According to r²SCAN, a β-Ca3N2(0001) slab (N-terminated, with 3 Ca beneath) has a shift of the outer N atoms toward the vacuum, relative to the slab midplane of -1.89 angstrom. At the HSE06 level, C_Ga–V_N in wurtzite GaN (remark: C_Ga–v_N can rearrange into a lower defect; shallow levels aren't counted) shows a most positive stable net charge of 4 e and a q_min (most negative stable charge) of 0 e. At the r²SCAN with HSE06 band edges level, Cu vacancy in Er3CuSnS7 (space group P63) (in the growth that favours it most) shows an energy of formation for net charge +1 with the electron chemical potential at the VBM of 0.84 eV and an energy of formation for net charge -1 with the electron chemical potential at the VBM of 1.65 eV. At the r²SCAN with HSE06 band edges level, a V_B center in monoclinic CuBSeS (space group Cc, monoclinic) shows a number of unpaired spins in charge state 0 of 1, a number of unpaired spins in charge state -1 of 0.00, a number of unpaired spins in charge state -2 of 1 and a number of unpaired spins in charge state -3 of 0.00. According to r²SCAN, the (100) surface of NbNi4Rh (space group F-43m) (ending in Rh over 2 Ni and, on the other side, ending in 2 Ni over Nb) has an avg. surface energy γ_s of 2.72 J/m2 and a mean direction-averaged surface stress (tensile positive) of 2.2 N/m. At the r²SCAN level, a tetragonal LaCu2Ge2(103) slab (space group I4/mmm, tetragonal) (Cu-terminated, with Ge beneath) shows a shift of the outer Cu atoms toward the vacuum, relative to the slab midplane of -0.42 angstrom. At the HSE06 level, interstitial O next to interstitial O in HfO2 (space group Pca21) shows a binding energy (neutral pair from neutral constituents, positive means attraction) of 0.17 eV. According to r²SCAN, a rhombohedral In6MoO12(11-20) slab (space group R-3, rhombohedral) (In-terminated, with O, O, In and O beneath) has a specific surface energy of 1.11 J/m2. At the r²SCAN with HSE06 band edges level, a N_O center in monoclinic La2SiO5 (space group C2/c, monoclinic) (Wyckoff site 8f, x = 0.12, y = 0.22, z = 0.31) shows a ZPL of the conduction-band-to-defect transition (initial charge state 0) of 4.07 eV, a d_FC (electron capture, initial charge state 0) of 1.18 eV, an average phonon energy for electron capture in charge state 0 of 61 meV, a lower bound on the Huang–Rhys factor S for electron capture in charge state 0 of 19.4, a classical ΔE_b for nonradiative electron capture at charge 0 of 1.77 eV and a PL peak position for radiative electron capture by the 0 charge state of 2.89 eV. According to r²SCAN with HSE06 band edges, a H_i center in monoclinic Cu2P7 (space group C2/m, monoclinic) (remark: further charges may be stable) has a charge-state transition level (-/+) referenced to the VBM of 0.76 eV and a charge-state transition level (-/+) under the CBM of 0.53 eV. According to r²SCAN, a self-localized electron in monoclinic Sr2V2O7 (space group C2/m, monoclinic) has an E_ST of 0.61 eV, a depth of the level below the bottom of the conduction band of 1.47 eV, a structural distortion energy ΔE_dist of 0.86 eV and a hopping barrier of 0.25 eV. According to r²SCAN with HSE06 band edges, La on Zn's site in La2ZnTiO6 (space group P21/c) (in the growth that favours it most) (remark: further charges may be stable) has a defect formation energy E^f for a mid-gap Fermi level of 1.72 eV. According to r²SCAN, the (001) surface of C49 TiSi2 (space group Cmcm) (ending in TiSi2 over TiSi2) has an azimuthally averaged tensile surface stress of 2.2 N/m. According to HSE06, a monoclinic BaFe4InO7(001) slab (space group P21, monoclinic) (O-terminated, with Fe, O and Fe beneath, from the bulk band edges) has an EA of 3.69 eV. At the r²SCAN+rVV10 with HSE06 band edges level, a S_As center in rhombohedral CdInAsS (space group R3m, rhombohedral) shows a charge-state transition level (0/+) referenced to the VBM of 0.91 eV and a charge-state transition level (0/+) under the CBM of 0.01 eV. According to r²SCAN+rVV10, a disordered solid solution of In0.622Al0.378Sb (space group F-43m, cubic) has an atomic volume of 32.4 Å^3/atom. At the r²SCAN with HSE06 band edges level, C on N's site in w-BN (space group P63mc) (in the growth that favours it most) shows an energy of formation for net charge +1 with the electron chemical potential at the VBM of 2.74 eV, an energy of formation for net charge 0 with the electron chemical potential at the VBM of 2.34 eV and an energy of formation for net charge -1 with the electron chemical potential at the VBM of 3.52 eV. At the r²SCAN level, an orthorhombic CaSnO3(101) slab (space group Imma, orthorhombic) (Ca-terminated, with 2 O beneath, from the bulk band edges) shows an IP of 5.13 eV. Experiment gives CaSnO3 (Pnma) an ionisation energy of 8.207 eV (film, 17 nm, in situ UPS). According to r²SCAN+rVV10 with HSE06 band edges, a Se_Br center in rhombohedral K8At5Br3 (space group R-3m, rhombohedral) (remark: further charges may be stable) has a ZPL of the conduction-band-to-defect transition (initial charge state 0) of 2.31 eV, a d_FC (electron capture, initial charge state 0) of 0.46 eV, an average phonon energy for electron capture in charge state 0 of 16 meV, a lower bound on the Huang–Rhys factor S for electron capture in charge state 0 of 29.8, a classical ΔE_b for nonradiative electron capture at charge 0 of 1.86 eV and a PL peak position for radiative electron capture by the 0 charge state of 1.85 eV. According to HSE06, a Nb_Hf center in orthorhombic MgHf2O5 (space group Cmcm, orthorhombic) has a charge-state transition level (0/+) referenced to the VBM of 3.99 eV, a charge-state transition level (0/+) under the CBM of 2.46 eV, a charge-state transition level (-/0) referenced to the VBM of 5.22 eV, a charge-state transition level (-/0) under the CBM of 1.23 eV, a charge-state transition level (2-/-) referenced to the VBM of 6.37 eV and a charge-state transition level (2-/-) under the CBM of 0.08 eV. According to r²SCAN, the (0001) surface of CaZrRuO6 (space group P-31c) (ending in half a plane of Ca over 3 O) has a specific surface energy of 0.62 J/m2. According to r²SCAN with HSE06 band edges, a C_P center in orthorhombic Ca3InP3 (space group Pnma, orthorhombic) (Wyckoff position 4c at (0.05, 0.25, 0.37), growth conditions giving the defect its lowest formation energy) (remark: further charges may be stable) has an energy of formation for net charge 0 with the electron chemical potential at the VBM of 3.08 eV and an energy of formation for net charge -1 with the electron chemical potential at the VBM of 3.16 eV. At the r²SCAN level, interstitial Si (Si_i) diffusion in bulk 2H-WS2 (q=+2) (remark: r2SCAN's barrier changed by -0.11 eV from the smaller supercell to the larger, so it may not be converged in the cell's size) shows an E_mig within the (0 0 1) plane of 1.30 eV. At the r²SCAN level, the (100) surface plane of orthorhombic LiTiO(PO4) (O-terminated, with O, Ti, O2P and O beneath) shows an E − E_VBM of occupied surface states of 1.63 eV and an azimuthally averaged tensile surface stress of 1.1 N/m.